First-principles data

1. NbO2 [Pa-3]: r²SCAN N(E) within ~0.4 eV of EF 0.800 states/eV per atom
2. body-centered cubic vanadium metal: GGA-PBEsol N(E) within ~0.4 eV of EF 1.637 states/eV per atom
3. FeCoNi3 [Cm]: r²SCAN N(E) within ~0.4 eV of EF 0.920 states/eV per atom, near-EF spin polarization -69.76 %, maximum local spin moment 2.871 μB
4. Al5N2Sb2P [Cm, No. 8]: GGA-PBEsol N(E) within ~0.4 eV of EF 0.192 states/eV per atom, highest Γ-point phonon frequency of the simulation cell 639.2 cm⁻¹
5. WMnO4 [Cmmm, No. 65]: optB88-vdW N(E) within ~0.4 eV of EF 0.433 states/eV per atom, maximum local spin moment 3.683 μB [measured: WMnO4 (P2/c): ordered moment 4.6 μB (for Mn, at a low temperature, by neutron powder diffraction, on a polycrystal)]
6. Ca2Mn4N2AsP [Amm2, No. 38]: r²SCAN (remark: not the ground state) N(E) within ~0.4 eV of EF 0.580 states/eV per atom, near-EF spin polarization 17.60 %, maximum local spin moment 2.627 μB
7. Al6MoWCo4 [I4/mmm, No. 139]: r²SCAN N(E) within ~0.4 eV of EF 0.459 states/eV per atom, near-EF spin polarization 20.10 %, maximum local spin moment 0.632 μB
8. Pt2Si3Ge [Pm]: GGA-PBEsol N(E) within ~0.4 eV of EF 0.335 states/eV per atom, Hill shear modulus 67.23 GPa, Hill-averaged Young's modulus 176.4 GPa, highest Γ-point phonon frequency of the simulation cell 425.7 cm⁻¹, energy of mixing ΔE_mix (reference states: PtGe2 and PtSi2, both in space group Pnnm) 0.866 meV per atom, polycrystalline Poisson's ratio ν (Hill average) 0.312
9. Sn7Ge6Pb3 [Pm, No. 6]: GGA-PBEsol N(E) within ~0.4 eV of EF 0.136 states/eV per atom
10. Ta2MnFeRu4 [I4/mmm, No. 139]: GGA-PBEsol N(E) within ~0.4 eV of EF 0.875 states/eV per atom, near-EF spin polarization -8.52 %, Hill shear modulus 104.0 GPa, Hill-averaged Young's modulus 273.6 GPa, highest Γ-point phonon frequency of the simulation cell 257.3 cm⁻¹, maximum local spin moment 3.266 μB
11. bcc metallic lithium: HSE N(E) within ~0.4 eV of EF 0.410 states/eV per atom
12. B1 scandium monophosphide: DFT-LDA N(E) within ~0.4 eV of EF 0.146 states/eV per atom, Hill shear modulus 69.02 GPa, Hill-averaged Young's modulus 171.3 GPa, single-crystal elastic constant C11 254.6 GPa, single-crystal elastic constant C12 38.23 GPa, single-crystal elastic constant C44 50.68 GPa